Formula	Symmetry	Case	lab value	Theory	Remark	Static εr
Cu1 Li1 Na1 P1 S4	I-4, No. 82	-	-	PBEsol	-	9.1
ordered Zn0.25Mg0.75Se0.25Te0.5S0.25	Pm, No. 6	-	-	PBEsol	-	8.7
Al1 Ga1 Te3	Cc, No. 9	-	-	r2SCAN	doubtful	10.6
Al1 F5 K1 Rb1	Pmmm, No. 47	+4.5% [010]/[100] shear strain	-	r²SCAN+D3(BJ)	-	5.0
HP-Bi2O3	-	ε_biax = -1.6% in the (0001) plane	unstrained Bi2O3 (P21/c): static permittivity 40	PBEsol	-	55.7
Rb2Ca2SbBi	P4mm	-	-	PBEsol	-	12.2
SrHOI	P63mc	-3% biaxial strain in the (0001) plane	-	LDA	-	7.4
RbCsGaF5	Pmmm	-	-	PBEsol	-	6.5
Mg3CdO4	Cmmm	-	-	PBEsol	-	14.4
Ag1 Ba1 Br3	C2/m, No. 12	-	-	PBEsol	-	7.8
Ga2 Se1 Te2	Cc, No. 9	-	-	r2SCAN	-	11.4
As1 Ca1 Cd1 H1	P63mc, No. 186	uniaxial strain ε = +1% along [11-20]	-	PBEsol	doubtful	16.8
α-PbO2-type GeO2	-	+4.5% [010]/[100] shear strain	unstrained GeO2 (P42/mnm): static permittivity 14.5 (single crystal, in the basal plane, infrared reflectance)	r²SCAN+D3(BJ)-ATM	-	13.3
Al2 As4 Sr3	C2/c, No. 15	biaxially strained by +1.5% in the (100) plane, cell otherwise fixed	-	r2SCAN	-	16.5
Al2 Se6 Zn3	R3, No. 146	-	-	PBEsol	-	9.6
Li1 Nb3 O8	Cm, No. 8	at 4 gigapascals	Li1 Nb3 O8 (P21/c) at ambient pressure: static permittivity 34	r2SCAN	-	24.9
Sc3In3GaN7	R3m	-0.5% biaxial strain in the (0001) plane	-	PBEsol	doubtful	48.5
Cl6 Ga1 Lu1 Rb2	R-3, No. 148	-	-	PBEsol	-	14.4
NaInSe2	I-42d	-	-	r2SCAN	-	7.9
Ca1 F6 La1 Na1	P3, No. 143	ε_biax = -2% in the (0001) plane	-	PBEsol	-	9.8
In2 O6 Sc1 Y1	P1, No. 1	-	-	PBEsol	-	14.5
Hf2 O8 Sn1 Ti1	Cmm2, No. 35	-	-	r2SCAN	doubtful: two programs disagree under PBEsol	38.5
ordered Y2Se2.5S0.5	P-1, No. 2	-	-	PBEsol	-	18.8
ordered Sr0.75Ba0.25S	Pm-3m, No. 221	-	-	PBEsol	-	13.1
Cs3 P1 S3	R3m, No. 160	uniaxial strain ε = +0.75% along [1-100]	-	r2SCAN	-	8.9
Ba2 O5 Rb1 Ta1	Immm, No. 71	keeping the RbSr2TaO5 lattice	-	PBEsol	-	25.3
Cl1 H2 Lu1 S2	P21/m, No. 11	-	-	r2SCAN	-	7.1
ordered Zn0.5Cd0.5O2	P21/c, No. 14	-	-	PBEsol	-	11.1
MgTiRhIn	F-43m	on the lattice of MgTiRhAl	-	PBEsol	-	34.7
Ca1 Mg5 Sb4	P-3m1, No. 164	-	-	PBEsol	doubtful	22.1
ordered Mg0.5Cd0.25Zn0.25O	Pmmm, No. 47	-	-	r2SCAN	doubtful: two programs disagree under PBEsol	20.9
Hf1 Mg6 O8	Fm-3m, No. 225	-	-	PBEsol	-	12.3